DFT results

1. tetragonal VNi₂Zn (space group P4/mmm): PET-OMat-S (machine-learned potential) single-crystal elastic constant C44 107.8 GPa, Poisson's ratio (Hill) 0.305, polycrystalline longitudinal sound velocity 5.762 km/s, vt (polycrystal) 3.054 km/s, Debye characteristic temperature from elastic data 444.3 K
2. monoclinic Ga₃Al₂P₂Sb₃ (space group Cm): PET-OMat-S (machine-learned potential) average volume per atom 26 Å³ per atom
3. A15 Cr, substitutional lutetium atom (Lu_{Cr}) (14-fold site), Lu doping level: 3.12%: HISS near-Fermi-level density of states (DOS, window half-width ≈ 0.4 eV) 0.453 states/eV per atom
4. orthorhombic Pb₃O₄ (space group Pbam), iron substitutional on lead (Fe_{Pb}) (site 2 of 2), 1 of 12 replaced: HSE06 hybrid DFT energy of substitution -0.6 eV
5. orthorhombic VMo₂ (space group Cmcm): BEEF-vdW near-Fermi-level density of states (DOS, window half-width ≈ 0.4 eV) 0.615 states/eV per atom
6. cubic InTe (space group Fm-3m), gold substitutional on indium (Au_{In}), 1 of 16 replaced: vdW-DF3-opt2 energy of substitution 0.6 eV
7. CaLa2HfO6 (space group P21/c), (010) surface, 6.0 Å film: HISS+SOC calculated minimum vertical band gap 5.068 eV
8. monoclinic MgZn₅STe₄Se (space group Pm): B1WC calculated bandgap 1.8 eV
9. rhombohedral GeP (space group R-3m), 2D slab, layer count 3: DFT-LDA (remark: doubtful: the gap is so narrow that the bands may be crossed or inverted) calculated bandgap 0.1 eV; vs measured: bulk GeP (C2/m): band gap = 0.9 eV
10. cubic MgYHgTl (space group F-43m), neutral thallium on the yttrium site (Tl_{Y}), 32-atom supercell: r²SCAN+rVV10 calculated gap between the highest occupied and lowest unoccupied levels 0.000 eV
11. tetragonal RbNaSe (space group P4/nmm), neutral sodium on the rubidium site (Na_{Rb}), supercell size: 24 atoms, reference: pure elements: r2SCAN meta-GGA formation energy E_f 0.6 eV
12. TaNbPd (space group P4/nmm), (100) surface, 4.9 Å film: WC (remark: doubtful: it includes the strain energy of another functional's geometry) surface energy per unit area 2.8 J m⁻²